(101̄0)-oriented Ge₂PtTi₆ surface (P6̄2m, hexagonal), 18.6 Å thick
functional: GGA-PBEsol
density of states within about 0.2 eV of the Fermi level: 1.143 states/eV per atom

SO3 (P21/c), V substituting for S, 1 in 8
functional: OFR2
remark: doubtful: it includes the strain energy of another functional's geometry
substitution energy: -2.88 eV

MgZrPdZn (F-43m), (110) surface, 4.6 Å film
functional: WC
work function: 3.38 eV

BaCuSbTe₃ (P2₁/m, monoclinic)
functional: N12-SX
calculated smallest direct gap: 1.164 eV

BiIn₂S₂Se₂ (Imma, orthorhombic)
functional: SevenNet-0 (machine-learned potential)
remark: doubtful: the cell and its end members may not have kept one structure
energy of mixing from In2BiS4 and In2BiSe4 in the Imma structure: 7.680 meV/atom

(110)-oriented VW₃ surface (Fm3̄m, cubic), 4.4 Å thick
functional: r²SCAN
remark: doubtful
density of states within about 0.2 eV of the Fermi level: 1.136 states/eV per atom

CaPbS₄Sr₂ (P2/m, monoclinic), neutral antisite Pb on the Ca sublattice, 32-atom host supercell, chemical potentials taken from the elemental phases
functional: HSE
formation energy: 3.50 eV

AuSbSnTe₃ (P2₁/m, monoclinic), substitutional Cl on the Te site (next to 3 Au, 1 Sb and 2 Sn), 1-in-12 replacement
functional: MACE-MPA-0 (machine-learned potential)
substitution energy: -1.04 eV

Mg3MoO6 (R3), neutral Mg vacancy (site 3 of 3), 70-atom cell, from the pure elements
functional: HSE
remark: doubtful: it includes the strain energy of another functional's geometry
formation energy: 9.39 eV

S₃SeTaW (Pm, monoclinic), neutral interstitial H atom, 24 atoms/cell
functional: r2SCAN+D3(BJ)
density of states within about 0.4 eV of the Fermi level: 0.338 states/eV per atom

SrCa4O5 (C2/m)
functional: HISS
remark: doubtful
electron effective mass: 0.53 m_e

ordered Mg₀.₇₅Zn₀.₂₅O (P4̄3m, cubic), neutral antisite Zn on the Mg sublattice, 32 atoms/cell
functional: DD-r2SCANH
calculated widest gap near the Fermi level: 5.675 eV
calculated gap between filled and empty levels: 5.675 eV

(100)-oriented BeSe₄Zn₃ surface (I4̄2m, tetragonal), 13.8 Å thick
functional: HSEsol
calculated smallest direct gap: 1.879 eV

ordered Hf₀.₂₅Ti₀.₇₅O₂ (Cm, monoclinic), substitutional Sb on the Ti site (site 2 of 3), 1-in-9 replacement
functional: HISS
calculated widest gap near the Fermi level: 4.389 eV
calculated gap between filled and empty levels: 0.028 eV
net spin moment of the cell: 1 μB
largest spin moment on one atom: 0.169 μB

Au₄Ba₃La (P4/mmm, tetragonal), neutral antisite La on the Ba sublattice (8-fold site), 32-atom host supercell, chemical potentials taken from the elemental phases
functional: r2SCAN+SOC
formation energy: -0.14 eV

Ag₅AuPt₉ (Cm, monoclinic)
functional: PET-OMAD-S (machine-learned potential)
formation energy: 0.00 eV/atom

BeLiSb (Cmc2₁, orthorhombic), substitutional Hg on the Li site, 1-in-8 replacement
functional: GGA-PBEsol
substitution energy: 2.52 eV

(100)-oriented GaHfPdRu surface (I4̄m2, tetragonal), 4.2 Å thick
functional: HSE
density of states within about 0.2 eV of the Fermi level: 0.449 states/eV per atom

BaRhBiO6 (P312), (11-20) surface, 5.4 Å film
functional: HSE
electron affinity: 5.64 eV

Ba₃Ga₂GeSi (C2/c, monoclinic)
functional: MACE-MPA-0 (machine-learned potential)
volume: 30.9 Å³/atom

Ta3Al2C (P4132), Sn substituting for Al, 1 in 8
functional: BLYP
calculated gap between filled and empty levels: 0.000 eV

Y4CuIn (P21/m), (010) surface, 10.4 Å film
functional: r²SCAN
density of states within about 0.2 eV of the Fermi level: 1.082 states/eV per atom

orthorhombic potassium cyanide (Pmmn, orthorhombic)
functional: HSE
formation energy: -0.30 eV/atom
observed: KCN (Fm-3m): formation enthalpy -113 kJ/mol (298 K)

ilmenite-type calcium tin oxide, substitutional Pt on the Ca site, 1-in-6 replacement
functional: HSE
calculated widest gap near the Fermi level: 2.441 eV
calculated gap between filled and empty levels: 2.441 eV
net spin moment of the cell: 2 μB
largest spin moment on one atom: 1.377 μB
observed: undoped CaSnO3 (R-3): band gap 4.4 eV (powder, optical absorption)